DFT results

## trigonal Zr2CoCuSn2 (space group P3m1)
DFT-r2SCAN results
volume per atom: 18.7 Å³/atom

## tetragonal Cd2OS (space group I-42d)
phonons at Γ and the response to a field (r2SCAN) results
low-frequency dielectric constant used as input to AMSET: 10.9
effective polar phonon energy: 44 meV

## tetragonal Co4Be3B (space group P4/mmm), (201) slab
DFT-PBEsol results
specific surface energy: 3.16 J/m2

## TlSn2Se3 (space group Immm)
r2SCAN+rVV10 results
G-modulus: 17 GPa
Young's modulus of elasticity: 47 GPa

## monoclinic Na2FeAlSi4O12 (space group C2)
r2SCAN+U results
formation energy per atom: -2.88 eV/atom

## Y2Mo2O7 pyrochlore
DFT-r2SCAN results
density: 5.91 g/cc
decomposition energy (negative if stable): 51 meV/atom
E_coh: 6.47 eV/atom
density of states at the Fermi level: 0.23 per eV per atom

## tetragonal ordered Mg0.25Cd0.25Zn0.5Se (space group I-42m)
DFT-r2SCAN results
formation energy per atom: -0.97 eV/atom

## monoclinic CaRuO4 (space group P2/c)
DFT-r2SCAN results
density: 4.65 g/cc
decomposition energy (negative if stable): 24 meV/atom
E_coh: 5.07 eV/atom

## orthorhombic Zr4Ga2S (space group Pbam), (111) slab
DFT-r2SCAN results
vacuum work function: 3.47 eV

## Sr2(CN2)Cl2 (space group C2/m)
DFT-r2SCAN results
formation energy per atom: -1.82 eV/atom

## Hf2Ge (space group I4/mcm), (111) surface
DFT-r2SCAN results
vacuum work function: 3.89 eV

## NiNb2O6 (space group Pbcn), (011) surface
r2SCAN+U results
remark: perhaps lowered by a distortion
specific surface energy: 1.09 J/m2

## dolomite (calcium magnesium carbonate), (01-12) slab
r2SCAN+rVV10 results
specific surface energy: 0.89 J/m2

## orthorhombic Si2Te (space group Cmcm)
r2SCAN+rVV10 results
formation energy per atom: 0.00 eV/atom

## orthorhombic Er2FeGe4 (space group Amm2)
Meep, on r2SCAN results
WGP extinction ratio at 365 nm: 33.5 dB
TM transmittance of the wire-grid polarizer at 365 nm: 65 %

## tetragonal Cd2GeSe4 (space group I-4)
r2SCAN+rVV10 results
volume per atom: 26.4 Å³/atom

## monoclinic Ge2SiSb3 (space group C2/m), temperature: 300
Boltzmann equation in PET-MAD, on a structure that the potential relaxed and DFT didn't results
mean lattice thermal conductivity κ_L at 300 K (BTE, machine learning potential): 10.20 W/m-K
lattice thermal conductivity along the most conductive direction at 300 K from the Boltzmann transport equation with a machine-learned potential: 21.59 W/m-K
lowest principal lattice thermal conductivity (LTC) at 300 K from a phonon BTE calculation with a machine learning potential (MLP): 0.82 W/m-K
κ_L,max/κ_L,min at 300 K (MLIP, BTE): 26.23
MLIP-BTE average κ_lat at 300 K with no isotope scattering: 10.50 W/m-K
average phonon linewidth as a percentage of frequency at 300 K from a BTE calculation with a machine learning potential (MLP): 0.60 %

## orthorhombic Cu2GeTeSe2 (space group Imm2)
DFT-r2SCAN results
volume per atom: 23.2 Å³/atom

## rhombohedral Th3P2N2 (space group R-3m)
DFT-HSE06 results
calculated energy gap: 1.37 eV

## rhombohedral La3ScS6 (space group R-3)
r2SCAN+rVV10 results
κ_lat along the a axis at 300 K from the phonon Boltzmann equation in r2SCAN: 3.04 W/m-K
b-axis lattice thermal conductivity at 300 K from the Boltzmann transport equation with r2SCAN: 3.04 W/m-K
phonon thermal conductivity along the c axis at 300 K from r2SCAN Boltzmann transport calculations: 2.12 W/m-K
phonon MFP at 50% of cumulative κ_L at 300 K from the Boltzmann transport equation with r2SCAN: 73.9 nm
average lattice thermal conductivity κ_L at 300 K without isotope scattering (Boltzmann transport equation, r2SCAN): 2.74 W/m-K
4-phonon to total scattering rate ratio for heat-carrying modes (phonon BTE, r2SCAN, 300 K): 4.8 %

## tetragonal Fe2MnAl (space group I4/mmm)
DFT-r2SCAN results
volume per atom: 12.7 Å³/atom

## Hg2GeSiAs4 (space group I-4)
DFT-PBEsol results
volume per atom: 24.5 Å³/atom

## NiAs-type NiBi (space group P63/mmc)
DFT-PBEsol results
formation energy per atom: -0.05 eV/atom
measured: formation enthalpy = -0.0384 eV per atom (at 298 K, by solution calorimetry)

## LiSbS (space group P4/nmm)
HSE06+D3 results
magnetization M: 0.00 μB/atom

## chalcopyrite ZnSiP2 (space group I-42d)
r2SCAN's bands fitted to HSE06's (with spin-orbit coupling) results
SOC-included HSE06 gap of the input bands: 1.98 eV

## orthorhombic NiPdSi2 (space group Pmc21), (111) slab, non-spin-polarized
DFT-r2SCAN results
specific surface energy: 1.52 J/m2

## rock-salt ThN (space group Fm-3m)
DFT-r2SCAN results
ΔR between polarizations at 532 nm: 0 points

## Bi12GeO20 (space group I23)
r2SCAN, of the electrons alone, at long wavelengths results
birefringence magnitude: 0.000
refraction index: 2.381
measured: refractive index = 2.54 (single crystal, at 660 nm)

## trigonal MnCoGa (space group P-3m1)
DFT-r2SCAN results
G-modulus: 65 GPa
Young's modulus of elasticity: 168 GPa

## monoclinic CuTa2Te4 (space group Pm)
r2SCAN, from the optical spectrum results
intraband plasma frequency: 2.25 eV

## Sr3MoO6 (space group R-3)
DFT-r2SCAN results
density: 4.74 g/cc
decomposition energy (negative if stable): 27 meV/atom
E_coh: 5.64 eV/atom

## orthorhombic BaTi4O9 (barium tetratitanate) (space group Pmmn)
r2SCAN, harmonic results
r2SCAN frequency of the lowest optical mode at Γ (negative values denote imaginary frequencies): 48 cm⁻¹
ω_max(Γ) (r2SCAN, no LO-TO splitting): 882 cm⁻¹
lowest cell-doubling phonon frequency (r2SCAN, negative if imaginary): 33 cm⁻¹
frequency of the leading phonon instability in r²SCAN (negative, 0 if no mode is unstable): 0 cm⁻¹
r²SCAN maximum phonon frequency ω_max: 948 cm⁻¹
r²SCAN mean phonon frequency: 368 cm⁻¹
measured: highest zone-centre phonon = 847 cm⁻¹ (polycrystal, 295 K, Raman)